First-principles data

Q: What does LDA (VWN) give for orthorhombic Ni2CoTa [Amm2, No. 38] (+1.5% biaxial strain in the (001) plane)?
A: The theoretical E_gap is 0.0 eV.

Task: estimate the HSE06 result for tetragonal AgY4Mg3 [P4/mmm, No. 123] (-1.5% biaxial strain in the (110) plane, other dimensions held).
Answer: theoretical E_gap 0.0 eV

Task: estimate the rev-vdW-DF2 result for C4Cl4S3 [P-1] (at 1 GPa).
Answer: theoretical E_gap 1.8 eV

Q: What does PBEsol give for orthorhombic Ni2YLaGe4 [Amm2, No. 38]?
A: The theoretical E_gap is 0.0 eV.

Q: What does HSE06 give for Ag2MnGaSe4 [C2]?
A: The theoretical E_gap is 0.0 eV.

Task: estimate the SCAN result for LaCu2Ga2 [P4/nmm] (on the lattice of LaIr2Ga2).
Answer: theoretical E_gap 0.0 eV

Q: What does LAK give for orthorhombic Na4KBr5 [Immm, No. 71]?
A: The theoretical E_gap is 4.9 eV.

Task: estimate the rVV10 result for triclinic C6H3I2NSe3 [P-1, No. 2].
Answer: theoretical E_gap 0.3 eV

Q: What does rev-vdW-DF2 give for monoclinic SnTeS4 [P2/m, No. 10] (+4.5% shear strain between [100] and [010])?
A: The theoretical E_gap is 0.6 eV.

Task: estimate the optB88-vdW result for orthorhombic Al3Ni3Co2 [Amm2, No. 38] (at 10 GPa).
Answer: theoretical E_gap 0.0 eV

Q: What does HSE06+D3(BJ) give for 1T-vanadium(IV) sulfide (at 6 GPa)?
A: The theoretical E_gap is 0.0 eV.

Task: estimate the HSE06 result for CaO6Br2 [C2/c].
Answer: theoretical E_gap 5.6 eV

Q: What does evGW0@r2SCAN give for orthorhombic CdSr2F6 [Cmce, No. 64]?
A: The theoretical E_gap is 8.4 eV.

Task: estimate the HSE06 result for trigonal Zn8S5Se2Te [P3m1, No. 156] (-0.75% biaxial strain in the (0001) plane).
Answer: theoretical E_gap 1.1 eV

Q: What does optPBE-vdW give for orthorhombic C3N [Cmmm, No. 65]?
A: The theoretical E_gap is 0.0 eV.

Task: estimate the PBE0 result for In3AlP2As2 [P3m1].
Answer: theoretical E_gap 1.8 eV

Task: estimate the HSE06 result for monoclinic Ni2CuSe4 [C2/m, No. 12] (on the lattice of CuFe2Se4).
Answer: theoretical E_gap 0.0 eV

Task: estimate the TPSSh result for triclinic Sn3Mg4GeN8 [P1, No. 1].
Answer: theoretical E_gap 2.2 eV

Task: estimate the PBE0 result for trigonal Al2In4NAs5 [P3m1, No. 156] (remark: doubtful: the run may have ended in a false, metastable or unconverged electronic or spin state).
Answer: theoretical E_gap 0.5 eV

Task: estimate the optB88-vdW result for CoAlCl6 [C2/m].
Answer: theoretical E_gap 1.1 eV

Task: estimate the HSEsol result for tetragonal Zn3AuPdNi [I4/mmm, No. 139] (+1.5% biaxial strain in the (110) plane).
Answer: theoretical E_gap 0.0 eV

Task: estimate the r2SCAN+rVV10 result for hexagonal ReSSe [P63mc, No. 186].
Answer: theoretical E_gap 0.0 eV
Experimentally, ReSSe (alloy, P-1) has an optical gap of 1.39 eV (exciton peak in optical absorption).

Q: What does HSEsol give for Ba2CdF6 [I4/mmm] (on the lattice of Ba2MgF6)?
A: The theoretical E_gap is 5.4 eV.

Q: What does HSE06 give for CaBeAsH [P3m1] (on the lattice of CaBePH)?
A: The theoretical E_gap is 1.9 eV.

Q: What does PBEsol give for orthorhombic Ce4Pt3GeIn2 [Amm2, No. 38]?
A: The theoretical E_gap is 0.0 eV.

Q: What does HSE06 give for SbIn3S6 [P21/m]?
A: The theoretical E_gap is 2.3 eV.

Q: What does evGW0@r2SCAN give for triclinic AuCdF5 [P-1, No. 2]?
A: The theoretical E_gap is 6.5 eV.

Q: What does r2SCAN+D3(BJ) give for eriochalcite (H4CuO2Cl2) (at 5 GPa)?
A: The theoretical E_gap is 1.0 eV.

Task: estimate the PBEsol result for tetragonal MnZr2Mg2 [I4/mmm, No. 139].
Answer: theoretical E_gap 0.0 eV

Task: estimate the HSE06+D3 result for monoclinic C2H4N2S2 [P21/c, No. 14].
Answer: theoretical E_gap 3.3 eV

Task: estimate the GW (G0W0@r2SCAN) result for orthorhombic sulfur(IV) oxide (SO2) [Aea2, No. 41] (at 1 GPa).
Answer: theoretical E_gap 6.4 eV

Q: What does rev-vdW-DF2 give for orthorhombic Os3O6Br5Cl [Fmm2, No. 42] (-1% uniaxial strain along [100])?
A: The theoretical E_gap is 0.0 eV.